DFT results

MgSiP2 (I-42d), lattice fixed to that of MgSiAs2
functional: PBEsol
mean distance to the nearest neighbour: 2.409 Å
mean distance from the P site to its 4 nearest neighbours: 2.493 Å

CuS (P4_2/mmc), +3% uniaxial deformation along [110]
functional: PBE+D4
volume: 18 Å³ per atom
measured: unstrained CuS (P63/mmc): volume 17.04 Å³/atom (diffraction)

TlAu7O4 (C2/m)
functional: PBEsol
formation energy: 0.0 eV per atom

YB12 (Fm-3m)
functional: RPBE
remark: doubtful
density of states within about 0.4 eV of the Fermi level: 0.077 states/eV per atom